Calculations on MgSnO2F2 [Pmmm, No. 47] with DFT (r2SCAN) yield a bulk modulus B_0 of 141 GPa. With DFT (r2SCAN), we obtain for SrZn4Ge [P-6m2, No. 187] a bulk modulus B_0 of 60 GPa. Calculations on Cd2Sn2GeTe3Se2 [R3m, No. 160] with DFT (r2SCAN) yield a bulk modulus B_0 of 39 GPa. With DFT (r2SCAN), we obtain for Ti3Pd2CdO [Fd-3m, No. 227] a bulk modulus B_0 of 161 GPa. With DFT (r2SCAN), we obtain for Ga2MoN4 [R-3] a bulk modulus B_0 of 164 GPa. With r²SCAN+rVV10, we obtain for BiCoSe [P2_13, No. 198] a bulk modulus B_0 of 106 GPa. Calculations on fluorite-type CuAl2 [Fm-3m] with r²SCAN+rVV10 yield a bulk modulus B_0 of 110 GPa. Experimentally, CuAl2 (I4/mcm) has a bulk modulus of 113.4 GPa (4.2 K, ultrasonic pulse-echo). Calculations on Cr2(SO4)3 (chromic sulphate) [R-3, No. 148] with r²SCAN+U yield a bulk modulus B_0 of 64 GPa. Calculations on ordered Sn0.2Si0.8 [Cmcm, No. 63] with DFT (r2SCAN) yield a bulk modulus B_0 of 79 GPa. With DFT (r2SCAN), we obtain for Cd6TeO6F6 [R-3, No. 148] a bulk modulus B_0 of 120 GPa. With DFT (r2SCAN), we obtain for Ag4Zn [Pnma, No. 62] a bulk modulus B_0 of 105 GPa. Calculations on ScHfIr2BiTe [I-4, No. 82] with DFT (r2SCAN) yield a bulk modulus B_0 of 139 GPa. Calculations on BaOs4Si4 [I4/m] with DFT (r2SCAN) yield a bulk modulus B_0 of 193 GPa. Calculations on CuNi3O7 [P-1, No. 2] with DFT (r2SCAN) yield a bulk modulus B_0 of 90 GPa. With r²SCAN+U, we obtain for Bi3Fe2GaO9 [Cc, No. 9] a bulk modulus B_0 of 112 GPa. With DFT (r2SCAN), we obtain for Cd3ZnS4 [I-42m] a bulk modulus B_0 of 65 GPa.